First-principles data

Compound, Space group, System, measured, Theory, Result
Co2TaSi2, #139, -, -, r2SCAN meta-GGA, unit cell dimension a 3.591 Å; unit cell dimension c 9.665 Å; mass density 9.461 g/cm³; average nearest-neighbor distance 2.317 Å; shortest Ta–neighbor distance in the first coordination shell 2.786 Å; longest Ta bond length in the first coordination shell 3.010 Å
AuNi2InSn4, #164, -, -, r2SCAN meta-GGA, mean atomic volume 20.7 A^3/atom
rutile vanadium dioxide, -, +2.4% axial strain along [110] at fixed cross-section, -, SevenNet-l3i5 (machine-learned potential), total energy per atom referenced to zero strain 8.060 meV per atom; uniaxial normal stress (compression negative) 10.03 GPa
Pd6Cu, #12, -, -, HSE06 hybrid DFT, calculated Eg 0.00 eV
α-mercury sulfide, -, pressure: 1 GPa, -, rev-vdW-DF2, direction-averaged hole mass mh (harmonic mean) 1.123 m₀
Sb4MnSe8, #166, keeping the Ti4MnSe8 lattice, -, DFT (PBEsol), density of states N(E) averaged over approximately EF ± 0.4 eV 0.396 states/eV per atom; spin polarization near EF -2.01 %; largest local spin magnetic moment μ_spin 2.816 Bohr magnetons
WFe3Si2, #123, pressure: 3 GPa, -, SCAN+rVV10, density of states N(E) averaged over approximately EF ± 0.2 eV 0.360 states/eV per atom
Ta5VPt2, P-4m2, -, -, r2SCAN meta-GGA, net spin moment 0.12 μB per atom
MgAl2GeO6, R-3, -, -, HSE06 hybrid DFT, E_f -2.67 eV/atom
RbLaSe2, #166, keeping the RbLaS2 lattice, -, sX-LDA, calculated direct band gap 2.604 eV; direction-averaged hole mass mh (harmonic mean) 0.525 m₀
Ti8C2N3, #12, pressure: 3 GPa, -, r2SCAN meta-GGA, longest C bond length in the first coordination shell 2.123 Å; dilatation ΔV/V -1.508 %
C18H12N4, #2, pressure: 2 GPa, "C18H12N4 (P-1): a = 6.389, b = 7.608, c = 8.311 Å (single crystal, 295 K, single-crystal X-ray diffraction, on the paper's own axes)", r2SCAN+D3(BJ), unit cell dimension a 6.263 Å; cell length b 7.120 Å; unit cell dimension c 7.661 Å; mass density 1.493 g/cm³; average nearest-neighbor distance 1.139 Å; shortest C–neighbor distance in the first coordination shell 1.079 Å